Simulation summary

crystal & space group & case & theory & result & measured \\
\hline
AsSbSeTe2 & Imm2 & - & rev-vdW-DF2 & electronic DOS in a window of about ±0.2 eV centered on the Fermi energy 0.600 states/eV per atom & - \\
PtNi3SiGe3 & Pm & -2% biaxial strain in the (001) plane & DFT (PBE) & calculated band gap E_g 0.00 eV & - \\
Sn2CoFe & P6/mmm & under biaxial strain of +3.6% in the (0001) plane & DFT (PBE) & strain perpendicular to the (0001) plane -1.669 % & - \\
SiO2 & Cmcm & -0.5% biaxial strain in the (100) plane & PET-OMAD-S (machine-learned potential) & cell volume per atom 18.9 A^3/atom & unstrained SiO2 (P3221): volume = 12.55 Å³/atom (diffraction) \\